Task: estimate the DFT (PBE) result for tetragonal TiTaCSi (#123).
Answer: formation enthalpy -0.07 eV atom⁻¹

Task: estimate the rVV10 result for tetragonal PbSnO3 (#99) (remark: doubtful).
Answer: atomic volume 14.4 Å³/atom
Experimentally, PbSnO3 (Fd-3m) has a volume of 15.39 Å³/atom (diffraction).